Calculations on a (0001) slab of Y2Pt6P (R-3m) (22.7 Å film) with HSE06 yield a theoretical VBM–CBM gap of 0.00 eV. With HSE06, we obtain for ordered Ba0.5Ca0.5As (P-6m2) a theoretical VBM–CBM gap of 0.54 eV. With HLE17, we obtain for a (11-20) slab of BeZnTe2 (P3m1) (4.1 Å film) a theoretical VBM–CBM gap of 3.49 eV. With HSE06, we obtain for a (100) slab of ZrCoBC (P4/nmm) (6.7 Å film) a theoretical VBM–CBM gap of 0.00 eV. Measurements on ZnSe (F-43m) find a band gap of 2.7 eV (p-type). With sX-LDA, we obtain for ZnSe (R-3m) a theoretical VBM–CBM gap of 2.23 eV. With WC, we obtain for ordered Hf0.75Ti0.25S2 (R-3m) (remark: doubtful: the gap is so narrow that the bands may be crossed or inverted) a theoretical VBM–CBM gap of 0.12 eV. Calculations on a (100) slab of BaAgSn (P4/nmm) (9.7 Å film) with HSE06 yield a theoretical VBM–CBM gap of 0.00 eV. Calculations on a (110) slab of KNa2P (Fm-3m) (7.6 Å film) with HSE12s yield a theoretical VBM–CBM gap of 0.57 eV. With HSE06, we obtain for a (10-10) slab of Ti3TaNb2Ru6 (P-3m1) (3.8 Å film) a theoretical VBM–CBM gap of 0.00 eV. Calculations on Li2CdSiSe2STe (Cm) with HSE12 yield a theoretical VBM–CBM gap of 2.95 eV. Calculations on Fe5Si (Cmmm) with PBEsol+DMFT yield a theoretical VBM–CBM gap of 0.00 eV. As measured, bulk V (Im-3m) has a band gap of 0 eV (a metal, no gap). Calculations on a (10-11) slab of V (Im-3m) (10.2 Å film) with HSE06 yield a theoretical VBM–CBM gap of 0.00 eV.